DFT results

At the DFT (PBE) level, Cd1 Mg3 S3 Se3 Zn2 in Cm, no. 8 shows an atomic volume of 24.3 Å^3/atom. According to DFT (PBEsol), C2 Ni6 S1 Sc1 Te1 in Pm, no. 6 has an atomic volume of 13.2 Å^3/atom. According to DFT (r2SCAN), triclinic CaGe$_{2}$O$_{5}$ has an atomic volume of 11.4 Å^3/atom. Measurements on it find a volume of 11.35 Å³/atom (diffraction). According to AM05, Cu2 Sc1 Y1 in P4/mmm, no. 123 has an atomic volume of 18.2 Å^3/atom. At the DFT-LDA level, ordered Ba$_{0.5}$Sr$_{0.5}$Si$_{6}$ in Amm2, no. 38 shows an atomic volume of 18.9 Å^3/atom. At the PET-OMat-S (machine-learned potential) level, WMoC2 in P-3m1 shows an atomic volume of 10.6 Å^3/atom. At the DFT (PBE) level, TaVO4 in Cmmm shows an atomic volume of 11.3 Å^3/atom. At the MACE-MPA-0 (machine-learned potential) level, C1 N3 Ti8 in C222, no. 21 shows an atomic volume of 13.0 Å^3/atom. At the DFT (PBE) level, ordered Mg$_{0.75}$Zn$_{0.25}$Se in Pm$\bar{3}$m, no. 221 shows an atomic volume of 20.5 Å^3/atom. According to PET-MAD-S 1.6 (machine-learned potential), ordered CdS$_{0.5}$Se$_{0.5}$ in P3m1, no. 156 has an atomic volume of 27.0 Å^3/atom. At the SevenNet-0 (machine-learned potential) level, AgCd in Pm-3m shows an atomic volume of 19.7 Å^3/atom. Measurements on it find a volume of 18.46 Å³/atom (diffraction). At the DFT (PBEsol) level, Ag1 Cu3 I4 in P$\bar{4}$3m, no. 215 shows an atomic volume of 27.9 Å^3/atom. According to SevenNet-0 (machine-learned potential), Ge1 Mg1 O3 in C2/m, no. 12 has an atomic volume of 11.3 Å^3/atom. Experimentally, Ge1 Mg1 O3 (C2/c) has a volume of 10.88 Å³/atom (293 K, diffraction). According to PET-OMat-S (machine-learned potential), Fe1 Mn1 Ni1 in P3m1, no. 156 has an atomic volume of 10.7 Å^3/atom. At the SCAN level, Sc3InN4 in Cmmm shows an atomic volume of 11.7 Å^3/atom. At the PET-MAD-S 1.6 (machine-learned potential) level, Li4Zn4SbP3 in P-43m shows an atomic volume of 16.8 Å^3/atom. At the DFT (PBEsol) level, ordered Sn$_{0.5}$Si$_{0.5}$O$_{2}$ in P$\bar{4}$2$_{1}$m, no. 113 shows an atomic volume of 9.9 Å^3/atom. At the DFT (PBE) level, orthorhombic NiGe in Pnma shows an atomic volume of 13.7 Å^3/atom. Experimentally, it has a volume of 13.40 Å³/atom (diffraction). According to r²SCAN+rVV10, anti-CdI2-type Ag$_{2}$O has an atomic volume of 13.9 Å^3/atom. Experiment gives Ag2O (Pn-3m) a volume of 17.98 Å³/atom (diffraction). According to EAM (force field), Al1 Cu5 in P2/m, no. 10 has an atomic volume of 12.1 Å^3/atom. According to DFT-LDA, bulk Janus 3R-MoSSe has an atomic volume of 18.3 Å^3/atom. According to MACE-MPA-0 (machine-learned potential), hcp Cu has an atomic volume of 12.0 Å^3/atom. Experiment gives Cu (Fm-3m) a volume of 11.50 Å³/atom (diffraction). At the MACE-MPA-0 (machine-learned potential) level, LiMgN in Pnma shows an atomic volume of 10.6 Å^3/atom. At the DFT (PBEsol) level, ordered LaIn$_{0.5}$Ga$_{5.5}$ in Cm, no. 8 shows an atomic volume of 20.1 Å^3/atom.